Simulation summary

LaCo4B (lanthanum cobalt boride) [P6/mmm], (21-31) face
functional: DFT-r2SCAN
specific surface energy: 1.9 J/m²

CuPdS2 (copper palladium sulfide) [Pmna], (211) face
functional: DFT-r2SCAN
specific surface energy: 0.7 J/m²

SrGe3 (strontium germanide) [I4/mmm]
functional: DFT-r2SCAN
G-modulus: 36 GPa
Young's modulus: 87 GPa

Cu2MgO2 (copper magnesium oxide) [I41/amd]
functional: derived from VASP (r2SCAN) and from the RPA on formation and cohesion (on r2SCAN's orbitals)
unsigned error in the DFT E_form relative to RPA: 0.06 eV per atom

NiPdSi2 (nickel palladium silicide) [Pmc21]
functional: DFT-r2SCAN
V/N: 13 Å³ per atom

Ba4BiInO8 (barium bismuth indium oxide) [Cmmm], (111) face
functional: DFT-r2SCAN
specific surface energy: 0.9 J/m²

CrGeO4 [I41md]
functional: r2SCAN+U
G-modulus: 137 GPa
Young's modulus: 348 GPa

NaCaCl3 (sodium calcium chloride) [R-3]
functional: r2SCAN+rVV10
theoretical density: 2.18 g cm⁻³
decomposition energy (negative if stable): 12 meV per atom
cohesion energy: 3.99 eV per atom

Mn-Ga compound Mn2Ga5 [P4/mbm]
functional: DFT-r2SCAN
K_0: 83 GPa

V3Cr2B6 (vanadium chromium boride) [Cmmm]
functional: the RPA on formation and cohesion (on r2SCAN's orbitals)
random-phase-approximation (RPA) formation energy: -0.68 eV per atom

TlLa3O6 (thallium lanthanum oxide) [Cmc21]
functional: DFT-r2SCAN
K_0: 115 GPa

Fe-Re-Al compound Fe2ReAl [Fm-3m], (331) face
functional: DFT-r2SCAN
work function Φ: 4.5 eV

Gd3CuO6 (gadolinium copper oxide) [P-1], (1-10) face
functional: DFT-r2SCAN
specific surface energy: 0.9 J/m²

Ti-Co compound TiCo7 [Fm-3m]
functional: DFT-r2SCAN
formation energy from the elements: -0.1 eV per atom

Ti-Re compound TiRe2 [I4/mmm], (103) face
functional: DFT-r2SCAN
specific surface energy: 3.2 J/m²

Ba9 O24 Sc2 Si6 [R-3]
functional: diffusion Monte Carlo on cohesion (with LDA's fixed nodes, against r2SCAN)
cohesive energy correction ΔE_coh from diffusion quantum Monte Carlo: -0.09 eV per atom

Sc3MgC4 (scandium magnesium carbide) [Immm], (110) face
functional: DFT-r2SCAN
work function Φ: 3.3 eV

Ba2 Hg1 O6 Te1 [C2/m], element: O
functional: r2SCAN, with a core hole
site-averaged oxygen 1s XPS binding energy calculated with a core hole: 528.09 eV
largest O 1s core-level shift between any two sites: 0.28 eV

ScV2O6 (scandium vanadium oxide) [Cm], start: HSE06
functional: G0W0@HSE06
QP energy gap E_g from HSE06-based G0W0: 2.48 eV
minimum spin-conserving direct band gap (HSE06+G0W0): 2.49 eV
spin splitting of the conduction band edge (HSE06+G0W0): 0.00 eV
splitting between majority- and minority-spin valence band edges in HSE06-based G0W0: 0.00 eV

AlV3O9 (aluminum vanadium oxide) [C2/c]
functional: DFT-HSE06
formation energy from the elements: -2.5 eV per atom

Ba-In-Pb compound BaInPb [Pnma]
functional: DFT-r2SCAN
magnetic moment: 0.0 μ_B/atom

NaScS2 (sodium scandium sulfide) [R-3m]
functional: DFT-r2SCAN
G-modulus: 39 GPa
Young's modulus: 95 GPa

Nb-Fe-Al compound Nb2FeAl3 [P63/mmc], (11-20) face
functional: DFT-r2SCAN
specific surface energy: 2.2 J/m²

δ-Y2S3 [P21/m]
functional: r2SCAN+rVV10
V/N: 24 Å³ per atom
expt.: volume = 23.57 Å³/atom (293 K, diffraction)